When AgGaSeTe [No. 8] is calculated with GGA-PBEsol, the N(E) within ~0.2 eV of EF is 0.414 states/eV per atom and the ⟨vF⟩ is 6.842 10⁵ m/s. When Al2O4Zn spinel (under biaxial strain of -3% in the (001) plane) is calculated with HSE06@PBE, the calculated minimum direct energy gap is 5.923 eV. When a two-dimensional (2D) nanosheet of MoSe2 (both in-plane lattice constants changed by +1%) is calculated with RPBE, the calculated energy gap is 1.26 eV. We ran GGA-PBE on ordered InSb0.5As0.5 [No. 115] and found that its a is 4.542 Å, its c-axis lattice parameter is 12.79 Å, its mass density is 5.368 g/cm3, its nearest-neighbor distance averaged over all atoms is 2.762 Å, its shortest Sb–neighbor distance in the first coordination shell is 2.841 Å and its distance from Sb to its farthest first-shell neighbor is 2.844 Å. We ran GGA-PBE on rock-salt CdS [No. 225] and found that its mean electronic dielectric constant ε∞ is 9.139, its isotropically averaged refractive index n(λ → ∞) is 3.023 and its ne − no is 0.000. Experiment gives CdS (P63mc) an electronic permittivity of 5.26. Experiment gives CdS (hexagonal, P63mc) a size of the birefringence of 0.023 (at 589 nm). Experiment gives CdS (phase not stated) a refractive index of 2.5 (average). We ran HSE on a sheet of BiSbSe2Te (+2% uniaxial strain along a shortest lattice vector) and found that its calculated energy gap is 1.22 eV. We ran GGA-PBE on AlCu3In2O6 [No. 12] (under 6 GPa pressure) and found that its a is 11.65 Å, its lattice parameter b is 3.116 Å, its c-axis lattice parameter is 9.408 Å, its mass density is 6.075 g/cm3, its nearest-neighbor distance averaged over all atoms is 1.901 Å and its shortest O–neighbor distance in the first coordination shell is 1.813 Å. We ran GGA-PBE on C2SiTi [No. 186] and found that its formation energy per atom is -0.13 eV per atom. When GeO [Pmn21] is calculated with LDA, the average electron effective mass is 0.38 m_0. We ran r²SCAN on Ba3ZrTi2O9 [Amm2] (+2% biaxial strain in the (001) plane, other dimensions held) (remark: doubtful) and found that its orientationally averaged effective hole mass (harmonic average) is 1.523 m_0. When 1T-NbTe2 [P-3m1] is calculated with PBE+D3(BJ), the mass density is 7.672 g/cm3, the nearest-neighbor distance averaged over all atoms is 2.789 Å, the a is 3.634 Å, the c-axis lattice parameter is 6.586 Å and the Nb-site bond length averaged over the 6 nearest neighbours is 2.789 Å. When NbTe2 (P-3m1) is measured, a = 3.66 Å (nanostructure). When NbTe2 (hexagonal) is measured, the density is 7.62 g/cm³. We ran GLLB-SC on MgHgSe2 [R3m] (at 4.5 GPa) and found that its orientationally averaged effective hole mass (harmonic average) is 0.247 m_0. When Ru5Co4Ni [P4/mmm] is calculated with MACE-MPA-0 (machine-learned potential), the second-order elastic constant C11 is 198.9 GPa, the second-order elastic constant C12 is 301.1 GPa, the second-order elastic constant C13 is 246.5 GPa, the second-order elastic constant C33 is 309.5 GPa and the second-order elastic constant C44 is 168.9 GPa. When GeNiW [No. 107] is calculated with PW91 (remark: doubtful), the N(E) within ~0.2 eV of EF is 0.245 states/eV per atom. When AuPdSn2 [No. 156] is calculated with SCAN, the calculated energy gap is 0.00 eV. When ordered ZnSe0.5Te0.5 [No. 160] is calculated with PET-MAD-S 1.6+D3(BJ) (machine-learned potential), the V/N is 25.1 Å3/atom.